Calculated properties

Ba₃HfFe₂O₉ [P-3m1] by r²SCAN → largest local spin magnetic moment μ_spin 3.468 Bohr magnetons
CsCdVCl₆ [P312] by r2SCAN+D3(BJ) → largest local spin magnetic moment μ_spin 1.856 Bohr magnetons
Ga₄Al₄PAs₇ [R3], Al-site Ge (site 2 of 2), 1 in 8 by r2SCAN+D3(BJ) → largest local spin magnetic moment μ_spin 0.103 Bohr magnetons
FeHgO [C2/m], (100) surface, 4.3 Å film by HSE06 → largest local spin magnetic moment μ_spin 3.302 Bohr magnetons
Cu₂MnSiS₄(100) slab [I-42m], 5.3 Å film by HISS → largest local spin magnetic moment μ_spin 4.282 Bohr magnetons
Sr2CuCrO3S [P4/nmm], (100) surface, 9.7 Å film by sX-LDA → largest local spin magnetic moment μ_spin 3.117 Bohr magnetons
LiH₂SeI [Pmma], Se-site Sb, 1 in 8 by GGA-PBEsol (remark: doubtful: the result may have an error that comes from the set-up or the analysis) → largest local spin magnetic moment μ_spin 0.069 Bohr magnetons
BaTa₂O₆ [C2/m], Ta-site Mo, 1 in 12 by HSE06 (remark: doubtful: two programs disagree under PBEsol) → largest local spin magnetic moment μ_spin 0.503 Bohr magnetons
ilmenite-type NaMnCl₃(10-11) slab, 10.8 Å film by GGA-PBEsol (remark: doubtful: the result may have an error that comes from the set-up or the analysis) → largest local spin magnetic moment μ_spin 4.421 Bohr magnetons
BaLaMnNbO₆ [P1] by PBEsol+U (remark: not the ground state) → largest local spin magnetic moment μ_spin 4.593 Bohr magnetons
delafossite CuGaO₂ [R-3m], Ga-site Mo, 14.3% Mo by HSE06 (remark: doubtful: two programs disagree under PBEsol) → largest local spin magnetic moment μ_spin 2.532 Bohr magnetons
ScZrRuCo [P4mm] by GGA-PBEsol (remark: doubtful) → largest local spin magnetic moment μ_spin 0.282 Bohr magnetons
In₂MnTeO₈ [Cmmm] by BEEF-vdW → largest local spin magnetic moment μ_spin 2.804 Bohr magnetons
Na3HS2O8 [P21/c], P substituting for O (site 2 of 8), 1 in 32 by HSE06 (remark: doubtful) → largest local spin magnetic moment μ_spin 0.128 Bohr magnetons
Na₃CoO₂(100) slab [P4₂/mnm], 13.9 Å film by HSE06 → largest local spin magnetic moment μ_spin 1.874 Bohr magnetons
Sr₂SbSnP [P-1], Sb-site Cd, 1 in 6 by TM (remark: doubtful: the result may have an error that comes from the set-up or the analysis) → largest local spin magnetic moment μ_spin 0.065 Bohr magnetons
TiMnIrSn(110) slab [F-43m], 6.5 Å film by HSE06 (remark: doubtful) → largest local spin magnetic moment μ_spin 4.363 Bohr magnetons
Fe₆PdNi₅ [Cmmm] by HSE03 → largest local spin magnetic moment μ_spin 3.241 Bohr magnetons
CdMn2Br6 [P-31m], sheet, 2 layers by LDA → largest local spin magnetic moment μ_spin 4.271 Bohr magnetons
KLiRhF₆ [P312] by r²SCAN → largest local spin magnetic moment μ_spin 0.657 Bohr magnetons
SrBe₂PAs [I4mm], neutral Be-site vacancy, 25-atom cell by GGA-PBEsol → largest local spin magnetic moment μ_spin 0.003 Bohr magnetons
VOCl [Pmmn] by r2SCAN+D3(BJ) → largest local spin magnetic moment μ_spin 1.876 Bohr magnetons [observed: ordered moment 1.3 μB (for V, 2 K, neutron powder diffraction)]
hexagonal HoH₃O₃ by PBEsol+SOC → largest local spin magnetic moment μ_spin 3.753 Bohr magnetons, max. abs. orbital moment on a single atom 4.107 Bohr magnetons
CoRe2O8 [P-3] by HSE06 → largest local spin magnetic moment μ_spin 2.720 Bohr magnetons
FeB₄ [P6₃/mmc] by GGA-PBEsol (remark: doubtful) → largest local spin magnetic moment μ_spin 0.443 Bohr magnetons
EuH2 [Pnma], (010) surface, 5.4 Å film by HSE06 → largest local spin magnetic moment μ_spin 6.727 Bohr magnetons
Sr₂SnO₄ [P4₂/ncm], Sn-site Mo, 1 in 4 by SCAN0 (remark: doubtful: differences from other cells or methods may come from unequal k-meshes, smearings or other settings) → largest local spin magnetic moment μ_spin 1.659 Bohr magnetons
Tl₂ReCl₂Br₄(001) slab [C2/m], 17.7 Å film by optB88-vdW (remark: not the ground state) → largest local spin magnetic moment μ_spin 2.238 Bohr magnetons
EuPtGe₃ [I4mm] by HSE06 → largest local spin magnetic moment μ_spin 6.944 Bohr magnetons
delafossite YCuO2 [R-3m], Nb substituting for Cu, 14.3% Nb by MS1 (remark: doubtful: the cells may differ in a second way, such as a distortion that only some of them made, so their differences needn't come from the stated change) → largest local spin magnetic moment μ_spin 1.074 Bohr magnetons
RbK₂OsO₄ [I-4m2] by WC → largest local spin magnetic moment μ_spin 0.578 Bohr magnetons
FeSb₂O₆(100) slab [P4₂/mnm], 7.0 Å film by HSE06 (remark: doubtful: the result may have an error that comes from the set-up or the analysis) → largest local spin magnetic moment μ_spin 3.901 Bohr magnetons